Calculated properties

vdW-DF2 gives B2S3-I a lattice constant a of 4.164 Å, a lattice constant b of 10.910 Å, a lattice constant c of 18.973 Å and a cell angle β of 96.71 degrees. LDA gives CsCl-type TiOs a lattice constant a of 3.040 Å. Measurements on TiOs (Pm-3m) find a = 3.07 Å (diffraction). revTPSS gives NbSe3 (space group P21/m) a lattice constant a of 10.238 Å, a lattice constant b of 3.468 Å, a lattice constant c of 15.710 Å and a cell angle β of 109.28 degrees. revPBE+D3 gives cubic perovskite CsPbCl3 a lattice constant a of 5.705 Å. Experimentally, CsPbCl3 (Pm-3m) has a = 5.605 Å (diffraction). LDA gives BiTaO4 (space group Pnna) a lattice constant a of 5.596 Å, a lattice constant b of 11.638 Å and a lattice constant c of 4.921 Å. As measured, it has a = 5.638, b = 11.773, c = 4.961 Å (diffraction, on the paper's own axes). BLYP gives Mn5Si3-type Y5Si3 a lattice constant a of 8.525 Å and a lattice constant c of 6.513 Å. As measured, Y5Si3 (P63/mcm) has a = 8.42 Å. r²SCANh predicts that L21 Ni2HfGa has a lattice constant a of 6.014 Å. Experiment gives it a = 6.045 Å (diffraction). revPBE gives PdSn2 (space group I41/acd) a lattice constant a of 6.635 Å and a lattice constant c of 25.003 Å. In the lab, it shows a = 6.491, c = 24.353 Å (diffraction). BLYP predicts that MnP-type PdGe has a lattice constant a of 5.994 Å, a lattice constant b of 3.682 Å and a lattice constant c of 6.481 Å. In the lab, it shows a = 5.8, b = 3.5 Å (powder, X-ray diffraction, on the paper's own axes). SCAN predicts that Ba2V2Te2O11 (space group P21/m) has a lattice constant a of 7.497 Å, a lattice constant b of 7.657 Å, a lattice constant c of 9.597 Å and a cell angle β of 93.77 degrees. rev-vdW-DF2 predicts that Na3MoO4Cl (space group P4/nmm) has a lattice constant a of 7.499 Å and a lattice constant c of 5.329 Å. As measured, it has a = 7.494, c = 5.341 Å (296 K, diffraction). PBE gives CeIn3 (space group Pm-3m) a lattice constant a of 4.716 Å. As measured, it has a = 4.689 Å (powder, graphical extrapolation to 293 K, X-ray diffraction). HSEsol gives vaesite (NiS2) a lattice constant a of 5.659 Å. In the lab, it shows a = 5.687 Å. HSEsol predicts that Ba2GdInTe5 (space group Cmc21) has a lattice constant a of 4.523 Å, a lattice constant b of 20.110 Å and a lattice constant c of 14.068 Å. In the lab, Ba2GdInTe5 (Cmc21) shows a = 4.501 Å (153 K, X-ray diffraction, on the paper's own axes). r²SCANh predicts that Ba2GaSe4 (space group P21/c) has a lattice constant a of 13.291 Å, a lattice constant b of 6.471 Å, a lattice constant c of 20.879 Å and a cell angle β of 104.34 degrees. When it is measured, a = 13.239, b = 6.431, c = 20.643 Å (single crystal, single-crystal X-ray diffraction, on the paper's own axes). revPBE+D3 predicts that Al2Mo3O12 (space group P21/c) (remark: D3 may have made this false) has a lattice constant a of 15.396 Å, a lattice constant b of 8.969 Å, a lattice constant c of 15.316 Å and a cell angle β of 109.46 degrees. r²SCANh gives β-BeI2 a lattice constant a of 12.714 Å and a lattice constant c of 21.150 Å. Experiment gives it a = 12.19, c = 21.325 Å (diffraction). r2SCAN predicts that LiInS2 (space group Pna21) has a lattice constant a of 6.933 Å, a lattice constant b of 8.092 Å and a lattice constant c of 6.530 Å. Experimentally, it has a = 6.887, b = 8.05, c = 6.474 Å (diffraction, on the paper's own axes). vdW-DF2 gives Pt a lattice constant a of 4.113 Å. Experiment gives it a = 3.924 Å (cubic). PBE gives CaTa4O11 (space group P6322) a lattice constant a of 6.274 Å and a lattice constant c of 12.373 Å. When it is measured, a = 6.23, c = 12.22 Å (calciotantite). PBEsol gives Cu3PS4 (space group Pmn21) a lattice constant a of 7.169 Å and a lattice constant c of 5.994 Å. Measurements on Cu3PS4 (Pmn21) find a = 7.282, b = 6.339, c = 6.075 Å (diffraction, on the paper's own axes). PBE gives PbTaSe2 (space group P-6m2) a lattice constant a of 3.481 Å and a lattice constant c of 9.504 Å. Experiment gives it a = 3.447, c = 9.353 Å (295 K, powder X-ray diffraction). HSEsol predicts that Ba3MgSb2O9 (space group P63/mmc) has a lattice constant a of 5.794 Å and a lattice constant c of 14.317 Å. In the lab, it shows a = 5.844, c = 14.409 Å (diffraction). PBE gives MgZn2-type ScOs2 a lattice constant a of 5.213 Å and a lattice constant c of 8.544 Å. Measurements on it find a = 5.179, c = 8.484 Å (C14). vdW-DF3-opt2 predicts that KCu3S2 (space group C2/m) has a lattice constant a of 14.516 Å, a lattice constant b of 3.874 Å, a lattice constant c of 8.175 Å and a cell angle β of 113.38 degrees. Experimentally, it has a = 14.773, b = 3.946, c = 8.182 Å (single crystal, X-ray diffraction, on the paper's own axes). B3LYP gives CrC6O6 (space group Pnma) (remark: it relaxed far from the starting structure) a lattice constant a of 16.473 Å, a lattice constant b of 13.022 Å and a lattice constant c of 7.586 Å. Experimentally, CrC6O6 (Pnma) has a = 11.769, b = 11.092, c = 6.332 Å (diffraction, on the paper's own axes). RPBE predicts that delafossite CuInO2 has a lattice constant a of 3.395 Å and a lattice constant c of 17.639 Å. In the lab, CuInO2 (R-3m) shows a = 3.292, c = 17.388 Å (delafossite). vdW-DF-cx gives TmNi2B2C (space group I4/mmm) a lattice constant a of 3.465 Å and a lattice constant c of 10.462 Å. When it is measured, a = 3.487, c = 10.586 Å (295 K, neutron diffraction). LAK predicts that Cs (space group Im-3m) has a lattice constant a of 6.157 Å. As measured, it has a = 6.141 Å (bcc). r²SCAN+D4 gives YTe3 (space group Cmcm) a lattice constant a of 4.276 Å, a lattice constant b of 25.888 Å and a lattice constant c of 4.364 Å. vdW-DF3-opt2 predicts that Cd2SiO4 (space group Fddd) has a lattice constant a of 6.031 Å, a lattice constant b of 9.838 Å and a lattice constant c of 11.896 Å. In the lab, it shows a = 6.011 Å (single crystal, single-crystal X-ray diffraction, on the paper's own axes). r²SCANh gives tetragonal Na3PS4 a lattice constant a of 6.921 Å and a lattice constant c of 7.105 Å. As measured, Na3PS4 (P-421c) has a = 6.954, c = 7.088 Å (298 K, powder XRD).